{"compound": "CrVAsO6", "space_group": "P4_2nm", "method": "r2SCAN+U", "Pugh's ratio B/G": 1.81, "vl [km/s]": 9.05, "transverse wave speed cT [km/s]": 5.10, "Debye-averaged speed of sound [km/s]": 5.68, "Debye temperature TD [K]": 796, "glass limit of κ_lat [W/m-K]": 2.4}
{"compound": "ordered MgHf0.5Ti0.5", "space_group": "R3m", "method": "r2SCAN", "shear modulus of elasticity [GPa]": 41.0, "Young's modulus of elasticity [GPa]": 102, "Poisson's ratio ν": 0.25, "D_calc [g cm⁻³]": 5.41, "bulk modulus [GPa]": 67.5, "elastic anisotropy index Aᵁ": 0.98}
{"compound": "Ti4Mo2Si5 (titanium molybdenum silicide)", "space_group": "Ibam", "method": "r2SCAN", "average interband ε₂ between 800 and 2500 nm": 35}
{"compound": "Sr3Ca5Mn5Ti3O24", "space_group": "P1", "method": "r2SCAN+U", "me* (DOS) [m_e]": 1.3, "effective density of states at the conduction band edge at room temperature [per cm³]": 3.6e+19, "energy of the next same-spin conduction band above the lowest conduction band [eV]": 0.01, "hole effective mass [m_e]": 4.4, "DOS effective mass m*_DOS (holes) [m_e]": 6.6, "hole effective density of states (Nv) at room temperature [per cm³]": 4.2e+20}
{"compound": "CaPb3I2Br6", "space_group": "C2/m", "method": "r2SCAN+rVV10", "avg. Bader vol. (Ca) [Å³]": 14.0, "avg. Bader vol. (Pb) [Å³]": 25.9, "avg. Bader vol. (I) [Å³]": 50.5, "avg. Bader vol. (Br) [Å³]": 41.7}
{"compound": "Cu2GeTeS2", "space_group": "Imm2", "method": "r2SCAN", "Bader partial charge averaged over Cu sites [e]": 0.48, "Bader partial charge averaged over Ge sites [e]": 0.90, "Bader partial charge averaged over Te sites [e]": -0.23, "Bader partial charge averaged over S sites [e]": -0.81}
{"compound": "Ag2SiTe3", "space_group": "Imm2", "method": "r2SCAN+rVV10", "DOS at EF with SOC [per eV per atom]": 0.10}
{"compound": "Na4(SeO4)2·3H2O", "space_group": "Fdd2", "method": "r2SCAN", "non-SOC r2SCAN band gap [eV]": 4.66}
{"compound": "AgNbO3 (silver niobium oxide)", "space_group": "R3c", "method": "r2SCAN", "electron band mass [m_e]": 1.30}
{"compound": "Rb2PtP2 (rubidium platinum phosphide)", "space_group": "Cmcm", "method": "r2SCAN+rVV10", "electric field gradient Vzz at P [×10²¹ V/m²]": 4.26, "electric field gradient asymmetry η at the phosphorus nucleus": 0.48}
{"compound": "intermetallic BaAg2Bi2", "space_group": "I4/mmm", "method": "r2SCAN+rVV10", "electric field gradient Vzz at Bi [×10²¹ V/m²]": 55.5, "electric field gradient asymmetry η at the bismuth nucleus": 0.00, "absolute value of the nuclear quadrupole coupling constant of bismuth [MHz]": 566, "highest nuclear quadrupole resonance frequency of bismuth [MHz]": 94.3}
{"compound": "La6N3S4Br", "space_group": "Pnma", "method": "r2SCAN", "cell volume per atom [A^3/atom]": 24, "experiment": "volume = 23.52 Å³/atom (diffraction)"}
{"compound": "Rb2SrU2O7 (rubidium strontium uranium oxide)", "space_group": "I4/mmm", "method": "r2SCAN+U", "cell volume per atom [A^3/atom]": 18}
{"compound": "NaCaAlF6", "space_group": "P321", "method": "HSE06", "computed smallest direct gap [eV]": 9.60, "computed energy gap including spin-orbit interaction [eV]": 9.58}
{"compound": "La6SiSb2Se3", "space_group": "C2/m", "method": "r2SCAN+rVV10", "closest La–Si contact distance [Å]": 3.04, "closest La–Se contact distance [Å]": 3.08, "closest La–Sb contact distance [Å]": 3.17}
{"compound": "NiSbS", "space_group": "P213", "method": "r2SCAN", "optical reflectivity R at 450 nm [%]": 50, "optical reflectivity R at 550 nm [%]": 43, "optical reflectivity R at 633 nm [%]": 45, "optical reflectivity R at 650 nm [%]": 46}